When CuGeO3 (Pmma) is measured, a = 8.475, b = 2.943, c = 4.802 Å (on the paper's own axes). When orthorhombic copper metagermanate is calculated with r2SCAN+rVV10 (remark: not the ground state), the lattice constant a is 8.185 Å, the lattice constant b is 2.939 Å and the lattice constant c is 4.843 Å. We ran HSE06 on a neutral B vacancy in SrZnB2O5 in C2 (27-atom cell, from the pure elements) (remark: doubtful: it includes the strain energy of another functional's geometry) and found that its formation energy is 8.7 eV. We ran HISS on a (10-10)-oriented surface of RuCrMo₂N₄ in No. 164 (9.7 Å thick layer) and found that its density of states within about 0.2 eV of the Fermi level is 0.078 states/eV per atom, its spin polarisation near the Fermi level is -56.16 % and its largest spin moment on one atom is 2.456 μB. We ran PBEsol on HfNi₂Ge₂ in No. 139 and found that its density of states within about 0.4 eV of the Fermi level is 0.606 states/eV per atom. We ran r2SCAN+SOC on a (11-20)-oriented surface of AlMo₂C in No. 160 (6.0 Å thick layer) and found that its density of states within about 0.2 eV of the Fermi level is 0.813 states/eV per atom. When a (010)-oriented surface of Ti₂Te₃ in No. 12 (3.7 Å thick layer) is calculated with r2SCAN, the electron affinity is 4.6 eV. We ran PBEsol on a (100)-oriented surface of Al₂Pt₅Mg in No. 139 (6.0 Å thick layer) and found that its work function is 4.8 eV. When Cd₄Sr₆GeP₇ in No. 12 (two dopants in close proximity) is calculated with N12-SX, the calculated widest gap near the Fermi level is 0.272 eV and the calculated gap between filled and empty levels is 0.272 eV. We ran PBEsol on the (101) surface of Ba2CaCu2ZnO6 in P4/mmm (11.0 Å film) and found that its density of states within about 0.2 eV of the Fermi level is 0.238 states/eV per atom. When BiCoLa₄Sb in No. 38 is calculated with AM05, the volume is 29 Å³ per atom. When lead-site gallium (GaPb) (site 2 of 2) in Pb₂IrLiO₆ in No. 146 (1 of 8 replaced) is calculated with HSE06, the density of states within about 0.4 eV of the Fermi level is 0.325 states/eV per atom. When niobium-site hafnium (HfNb) (site 1 of 2) in niobium(IV) selenide (NbSe₂) in No. 194 (1 of 12 replaced) is calculated with rVV10, the substitution energy is -1.1 eV. Experimentally, SnGeS3 (P21/c) has a volume of 24.47 Å³/atom (diffraction). When SnGeS₃ in No. 14 is calculated with r2SCAN+rVV10, the volume is 24 Å³ per atom. When a neutral Sc vacancy in Sc2TaRh9 in P4/mmm (48-atom cell, from the pure elements) is calculated with SevenNet-l3i5 (machine-learned potential), the formation energy is 4.1 eV. When Cr substituting for Sn in alpha-Sn in Fd-3m (1 in 32) is calculated with r2SCAN (remark: doubtful), the spin polarisation near the Fermi level is 27.22 % and the net spin moment of the cell is 3.077 μB. When Al₅AgTi in No. 8 is calculated with rev-vdW-DF2, the density of states within about 0.4 eV of the Fermi level is 0.488 states/eV per atom.